According to sX-LDA, ordered Ge0.5Si0.5O2 (No. 82) has a calculated widest gap near the Fermi level of 6.568 eV and a calculated gap between filled and empty levels of 6.568 eV.

According to HSE06 hybrid DFT, ordered In0.75Al0.25P (No. 121) has a calculated widest gap near the Fermi level of 2.020 eV and a calculated gap between filled and empty levels of 2.020 eV. When In0.75Al0.25P (alloy, P63mc) is measured, the band gap is 2.05 eV (nanostructure, 300 K, cathodoluminescence).

At the HSE06 hybrid DFT level, Sn substituting for Ga (site 2 of 3) in Ga5AlSb6 (Pmm2) (1 in 10) shows a calculated widest gap near the Fermi level of 0.547 eV and a calculated gap between filled and empty levels of 0.000 eV.

At the HSE06 hybrid DFT level, Cl on the C site (ClC) in AgBC4N4 (No. 215) (1 of 12 replaced) shows a calculated widest gap near the Fermi level of 3.040 eV, a calculated gap between filled and empty levels of 3.040 eV, a net spin moment of the cell of 1 μB and a largest spin moment on one atom of 0.608 μB.

At the DD-PBE0 level, a neutral O vacancy defect (VO) in Sn2OF2 (No. 12) (30-atom simulation cell) shows a calculated widest gap near the Fermi level of 2.223 eV and a calculated gap between filled and empty levels of 2.223 eV.

According to HSEsol, Zn17CdSe18 (No. 8) has a calculated widest gap near the Fermi level of 2.127 eV and a calculated gap between filled and empty levels of 2.127 eV.

According to r2SCAN meta-GGA, N on the O site (NO) in CoB2SnO6 (No. 148) (1 of 18 replaced) has a calculated widest gap near the Fermi level of 0.946 eV and a calculated gap between filled and empty levels of 0.569 eV.

According to r2SCAN meta-GGA, Mo substituting for Mg in MgVO3 (Cmcm) (16.7% Mo) has a calculated widest gap near the Fermi level of 0.574 eV and a calculated gap between filled and empty levels of 0.483 eV.

According to HSE06 hybrid DFT, FrKCl2 (No. 166) has a calculated widest gap near the Fermi level of 5.775 eV and a calculated gap between filled and empty levels of 5.775 eV.

According to AM05, Mg2PdO4 (Imma) has a calculated widest gap near the Fermi level of 0.636 eV and a calculated gap between filled and empty levels of 0.636 eV.

According to M11, O1-NiO2 (No. 164) has a calculated widest gap near the Fermi level of 7.576 eV and a calculated gap between filled and empty levels of 7.576 eV.

According to HSE06 hybrid DFT, Sb substituting for P in Ba4P2S (I41/amd) (1 in 8) has a calculated widest gap near the Fermi level of 1.542 eV and a calculated gap between filled and empty levels of 1.542 eV.

According to HSE06 hybrid DFT, RbAu2AsS4 (No. 23) has a calculated widest gap near the Fermi level of 2.370 eV and a calculated gap between filled and empty levels of 2.370 eV.

According to GW (G0W0 from r²SCAN), Ni on the Cd site (NiCd) in CdCN2 (No. 166) (1 of 8 replaced) has a calculated widest gap near the Fermi level of 3.372 eV and a calculated gap between filled and empty levels of 3.372 eV.

According to HSE06+D3(BJ), Rh on the Bi site (RhBi) (site 2 of 2) in SrBi2O4 (No. 12) (1 of 8 replaced) has a calculated widest gap near the Fermi level of 2.356 eV, a calculated gap between filled and empty levels of 2.356 eV, a net spin moment of the cell of 2 μB and a largest spin moment on one atom of 1.116 μB.

At the HSE06 hybrid DFT level, neutral O at an interstitial site (O(i)) in LiAgPb2Cl6 (No. 146) (40-atom simulation cell) shows a calculated widest gap near the Fermi level of 4.110 eV and a calculated gap between filled and empty levels of 4.110 eV.

At the r²SCAN+D3(BJ) level, a neutral Cl interstitial (Cl(i)) in La2H2Cl3I (No. 156) (32-atom simulation cell) shows a calculated widest gap near the Fermi level of 3.395 eV and a calculated gap between filled and empty levels of 0.000 eV.

At the DFT (PBEsol) level, CsScS2 (No. 194) shows a calculated widest gap near the Fermi level of 1.537 eV and a calculated gap between filled and empty levels of 1.537 eV.

According to HSE06 hybrid DFT, Au on the Sc site (AuSc) (site 2 of 3) in B-type Sc2O3 (No. 12) (1 of 12 replaced) has a calculated widest gap near the Fermi level of 3.992 eV and a calculated gap between filled and empty levels of 3.992 eV. As measured, undoped Sc2O3 (bixbyite, Ia-3) has a band gap of 6.3 eV.

At the DFT (PBEsol) level, Si on the Bi site (SiBi) in anti-K2NiF4-type Ca4Bi2O (1 of 10 replaced) shows a calculated widest gap near the Fermi level of 0.664 eV and a calculated gap between filled and empty levels of 0.000 eV.

At the HSE06 hybrid DFT level, Li2MgGeS4 (I-4) shows a calculated widest gap near the Fermi level of 4.090 eV and a calculated gap between filled and empty levels of 4.090 eV.

According to HSE06 hybrid DFT, Pb2CdS3 (Imm2) has a calculated widest gap near the Fermi level of 1.315 eV and a calculated gap between filled and empty levels of 1.315 eV.

According to optB88-vdW, Zr on the Hf site (ZrHf) in HfPt2S6 (No. 148) (1 of 4 replaced) has a calculated widest gap near the Fermi level of 1.203 eV and a calculated gap between filled and empty levels of 1.203 eV.

At the DD-r²SCANH level, In on the Sr site (InSr) in SrAl4O7 (No. 15) (1 of 4 replaced) (remark: doubtful) shows a calculated widest gap near the Fermi level of 3.028 eV. In the lab, SrAl4O7 (C2/c) shows an optical gap of 5.11 eV (powder, doped with 15% Dy3+, combustion synthesis, UV absorption).

At the HSEsol level, Sn on the P site (SnP) in Al2NP (No. 160) (1 of 7 replaced) (remark: doubtful: a hybrid seldom loses a moment, so this one has probably kept a false state from its start) shows a calculated widest gap near the Fermi level of 0.279 eV, a calculated gap between filled and empty levels of 0.000 eV, a net spin moment of the cell of 0.000 μB and a largest spin moment on one atom of 0.000 μB.

According to DD-r²SCANH, Mg2Cd5Te7 (No. 160) has a calculated widest gap near the Fermi level of 2.134 eV and a calculated gap between filled and empty levels of 2.134 eV.

According to DFT-LDA, Cd on the Ga site (CdGa) (site 2 of 2) in hexagonal Ga2S3 (No. 169) (1 of 12 replaced) (remark: doubtful) has a calculated widest gap near the Fermi level of 1.014 eV. In the lab, undoped Ga2S3 (α, monoclinic, Cc) shows an optical gap of 3.44 eV.

At the HSEsol level, ordered Ga0.625Al0.375As (No. 160) shows a calculated widest gap near the Fermi level of 1.539 eV and a calculated gap between filled and empty levels of 1.539 eV.

According to r2SCAN meta-GGA, As substituting for S in CsIrS2 (P63/mmc) (1 in 16) (remark: doubtful: the moment doesn't fit the electron count, so bands are partly filled on this k-mesh) has a calculated widest gap near the Fermi level of 0.959 eV and a calculated gap between filled and empty levels of 0.000 eV.

According to HSE06 hybrid DFT, Se on the Cl site (SeCl) (site 1 of 2) in Rb2ReFCl5 (No. 107) (1 of 20 replaced) has a calculated widest gap near the Fermi level of 1.781 eV, a calculated gap between filled and empty levels of 1.781 eV, a net spin moment of the cell of 9 μB and a largest spin moment on one atom of 1.652 μB.

At the HSE06 hybrid DFT level, Cl on the Se site (ClSe) (site 2 of 5) in ordered Hg0.4Zn0.6Se (No. 8) (1 of 15 replaced) shows a calculated widest gap near the Fermi level of 0.972 eV and a calculated gap between filled and empty levels of 0.000 eV.

At the r2SCAN meta-GGA level, In2S3 (I41md) shows a calculated widest gap near the Fermi level of 2.316 eV and a calculated gap between filled and empty levels of 2.316 eV. In the lab, In2S3 (beta, tetragonal, I41/amd) shows a band gap of 2.0 eV (single crystal, optical absorption).